compound  symmetry  case  lab value  functional  cell volume per atom [Å3/atom]
Y2Se2Te  Immm  -  -  GAM  33.8
Pb4GeTe5  Immm  -  -  r2SCAN  33.3
SrHfV2O8  C2/m  -0.75% uniaxial strain along [001]  -  PBEsol  15.2
ordered VPtS<sub>3</sub>Te<sub>0.5</sub>Se<sub>0.5</sub>  Cm, No. 8  -  -  HSE06+D3(BJ)  18.3
ZnO<sub>2</sub>  Pa-3, No. 205  -0.5% (110) biaxial strain  -  PET-OMat-S+D3(BJ) (machine-learned potential)  9.9
Ge2SSe  I41/amd  -  -  WC  20.3
Mg<sub>4</sub>PAsI<sub>2</sub>  P2/m, No. 10  -  -  HSE06  24.1
CuInS<sub>2</sub>  R3m, No. 160  -  CuInS2 (I-42d): volume 21.04 Å³/atom (diffraction)  PET-OMAD-S (machine-learned potential)  20.7